Calculated properties

When trigonal Ge3N4 (space group P31c, No. 159) is calculated with AM05, the V/N is 12.8 Å^3/atom.

When hexagonal NbTaP2 (space group P-6m2, No. 187) (pressurized to 4 GPa) is calculated with PET-OMAD-S (machine-learned potential), the V/N is 15.2 Å^3/atom.

We ran DFT (LDA) on rhombohedral GeSi2N4 (space group R3m, No. 160) (pressurized to 2.5 GPa) and found that its V/N is 8.6 Å^3/atom.

When tetragonal Os2ThSi2 (space group I4/mmm, No. 139) (+1.5% strain applied along the [001] axis) is calculated with SevenNet-0 (machine-learned potential), the V/N is 17.7 Å^3/atom.

When AgCrSSe (space group R3m) is calculated with MACE-MPA-0 (machine-learned potential), the V/N is 20.2 Å^3/atom.

When orthorhombic MnNi (space group Amm2, No. 38) is calculated with rev-vdW-DF2, the V/N is 11.0 Å^3/atom. Experimentally, MnNi (P4/mmm) has a volume of 11.89 Å³/atom (diffraction).

When ZnSnSb2 (space group I-42d) (at 4 GPa) is calculated with MACE-MPA-0 (machine-learned potential), the V/N is 29.9 Å^3/atom.

When orthorhombic Sn3Ag2Au (space group Fmm2, No. 42) is calculated with DFT-PBE, the V/N is 22.5 Å^3/atom.

When β-Sn (space group I41/amd) (-1.5% biaxial strain in the (001) plane) is calculated with DFT-PBE, the V/N is 27.8 Å^3/atom. As measured, unstrained Sn (I41/amd) has a volume of 27.05 Å³/atom (diffraction).

We ran PET-MAD-S 1.6 (machine-learned potential) on NbW (space group Cmmm) and found that its V/N is 16.9 Å^3/atom.

We ran vdW-DF2 on Zr2Nb3C2N3 (space group R3m) (at 6 GPa) and found that its V/N is 12.1 Å^3/atom.

When Ba2ZrTiO6 (space group P4/mmm) (at 4 GPa) is calculated with rigid-ion Morse (force field), the V/N is 13.5 Å^3/atom.